DFT results

crystal & space group & case & functional & remark & top zone-centre optical mode [cm^-1] & measured \\
\hline
Ca2ScTaO6 & P4/mmm, no. 123 & - & DFT (PBEsol) & without LO-TO splitting & 828 & - \\
Cu$_{3}$Ba$_{2}$ & R$\bar{3}$m & - & MACE-MPA-0 (machine-learned potential) & without LO-TO splitting & 125 & - \\
magnesium metasilicate (MgSiO$_{3}$) & Pbca & +1.5% shear deformation between [010] and [001] & r2SCAN meta-GGA & without LO-TO splitting & 1151 & unstrained MgSiO3 (Pbca): highest zone-centre phonon 1152 cm⁻¹ (60 K, polarised infrared reflectance) \\
GaNi$_{8}$ & I4/mmm & - & PET-OMat-S (machine-learned potential) & without LO-TO splitting & 265 & - \\
In$_{9}$Cu$_{3}$SrBa$_{2}$ & Fmm2 & - & PET-MAD-S 1.6 (machine-learned potential) & without LO-TO splitting & 192 & - \\
ruthenium (Ru) & - & - & CHGNet 0.3.0 (machine-learned potential) & without LO-TO splitting & 99 & - \\
Mn$_{4}$NbV$_{3}$ & Pmmm & - & MACE-MPA-0 (machine-learned potential) & without LO-TO splitting & 311 & - \\
BaWPO6 & P312 & - & DFT (PBEsol) & without LO-TO splitting & 789 & - \\